Calculated properties

formula & symmetry & case & theory & remark & result & lab value \\
\hline
B3 aluminium arsenide & - & +0.5% biaxial strain parallel to (001) & GFN1-xTB (tight binding) & without LO-TO splitting & highest-frequency Γ mode without LO–TO splitting 336 cm^-1 & unstrained AlAs (zinc blende, F-43m): highest zone-centre phonon = 363 cm⁻¹ (Raman) \\
FeMnPd6 & #123 & - & SevenNet-l3i5 (machine-learned potential) & - & formation energy -0.1 eV/atom & - \\
FeNi3 & #225 & - & DFT-PBE & doubtful & density of states N(E) averaged over approximately E_F ± 0.2 eV 0.987 states/eV per atom; degree of spin polarisation around E_F -57.17 % & - \\
InGaAl2Se6 & R3 & +2% uniaxial strain along [11-20], other dimensions held & DFT-PBEsol & - & average nearest-neighbour interatomic distance 2.560 Å; shortest bond length from Se to its first coordination sphere 2.538 Å; longest Se bond length in the first coordination shell 2.852 Å & - \\
lithium gallium ditelluride (LiGaTe2) & #160 & at the lattice parameters of LiInTe2 & PET-OMat-S (machine-learned potential) & without LO-TO splitting & highest-frequency Γ mode without LO–TO splitting 328 cm^-1 & unstrained LiGaTe2 (I-42d): highest zone-centre phonon = 340 cm⁻¹ (Raman and infrared spectra) \\
GeSi & #51 & -3% equibiaxial strain in (010), other strain components zero & Tersoff (force field) & without LO-TO splitting & highest-frequency Γ mode without LO–TO splitting 565 cm^-1 & Si0.5Ge0.5 (diamond-type random alloy, Fd-3m): highest zone-centre phonon = 490 cm⁻¹ (film, 300 K, Raman scattering) \\
A-type gadolinium sesquioxide & - & - & DFT-PBEsol & - & atomic volume 14 A^3/atom & Gd2O3 (Ia-3): volume = 15.70 Å³/atom (diffraction) \\
CoPtRuSi6 & #44 & +1.5% biaxial strain parallel to (100) & DFT (LDA) & - & theoretical bandgap 0.0 eV & - \\
Nb2Si4TaTi & #25 & uniaxial strain ε = +2% along [100] & DFT-PBE & - & density of states N(E) averaged over approximately E_F ± 0.2 eV 0.473 states/eV per atom & - \\
MoSSe & #187 & - & rev-vdW-DF2 & - & formation energy -0.9 eV/atom & - \\
HfMg2O6Ti & #146 & - & DFT-PBEsol & - & formation energy -3.2 eV/atom & - \\
AuCu3-type In3Sc & #221 & -1% biaxial strain parallel to (001) & DFT-PBEsol & - & theoretical bandgap 0.0 eV & - \\
silver aluminum ditelluride (AgAlTe2) & #6 & under uniaxial strain of +3% in the [100] direction, other dimensions fixed & DFT-PBEsol & - & average nearest-neighbour interatomic distance 2.718 Å; shortest bond length from Te to its first coordination sphere 2.731 Å; longest Te bond length in the first coordination shell 2.911 Å & - \\
LuB3O6 & C2 & - & DFT-PBEsol & doubtful: it includes the strain energy of another functional's geometry & formation energy -2.8 eV/atom & - \\
Li2NbO6Sb & #83 & - & DFT-PBEsol & - & atomic volume 11 A^3/atom & - \\
Pb2ZrTiO6 & P4/mmm & - & DFT-r2SCAN & - & theoretical bandgap 2.0 eV & - \\
CaO2RuSe & #123 & at 10 GPa & DFT-PBE & doubtful & degree of spin polarisation around E_F 13.90 %; highest spin magnetic moment among all atomic sites 0.302 μ_B & - \\
NbSi4TaTi2 & #47 & +0.8% biaxial strain parallel to (010) & PET-OMAD-S (machine-learned potential) & - & elastic strain energy 1.955 meV/atom; mean in-plane normal stress in the tension-positive convention 2.574 GPa & - \\
A15 IrMo3 & - & +1.5% biaxial strain parallel to (110) & DFT-PBEsol & - & atomic volume 15 A^3/atom & - \\
Nb3P4Ta & #6 & - & DFT-PBE & - & formation energy -0.4 eV/atom & - \\
CGe3Si2Sn2 & #160 & at 2 GPa & DFT-PBEsol & - & density of states N(E) averaged over approximately E_F ± 0.2 eV 0.255 states/eV per atom & - \\
BaSiO3 & Amm2 & -2% biaxial strain in the (001) plane & RPBE & - & elastic strain energy 7.446 meV/atom; mean in-plane normal stress in the tension-positive convention -4.335 GPa & - \\
Bi3S3SbTe3 & - & sheet, -2% equibiaxial in-plane strain & HSE06@PBE & - & theoretical bandgap 1.4 eV & - \\
Tl-1201 (CuO5Sr2Tl) & - & - & AM05+U & doubtful & density of states N(E) averaged over approximately E_F ± 0.2 eV 0.346 states/eV per atom & - \\
HgNiZn2 & #123 & - & revTPSS & - & density of states N(E) averaged over approximately E_F ± 0.2 eV 0.364 states/eV per atom & - \\
zinc silicon nitride (ZnSiN2) & #156 & - & DFT-PBEsol & - & lattice parameter a 3.044 Å; length of lattice vector c 5.210 Å; crystal density 4.825 g cm⁻³; average nearest-neighbour interatomic distance 1.781 Å & - \\
GeO8Sn3 & #12 & uniaxial strain ε = -3% along [100] & rigid-ion Morse (force field) & - & atomic volume 11 A^3/atom & - \\
AgAuSe & #63 & - & DFT-PBEsol & - & min. optical phonon freq. at Γ (imag. as negative) 25.34 cm^-1 & - \\
FeGa2Pt4Re & #166 & - & PET-OMat-S (machine-learned potential) & - & formation energy -0.1 eV/atom & - \\
Al4As3Sb & #156 & - & AM05 & - & electron band mass 0.14 m_e & - \\
bcc elemental lead & - & - & DFT-PBE & doubtful: the cell is unstable against strain in DFT & C11 23.15 GPa; C12 45.09 GPa; C44 14.55 GPa & - \\
cobalt disilicide (CoSi2) & #191 & - & DFT-r2SCAN & doubtful: it includes the strain energy of another functional's geometry & total energy with respect to the Cmce structure 828.6 meV/atom & - \\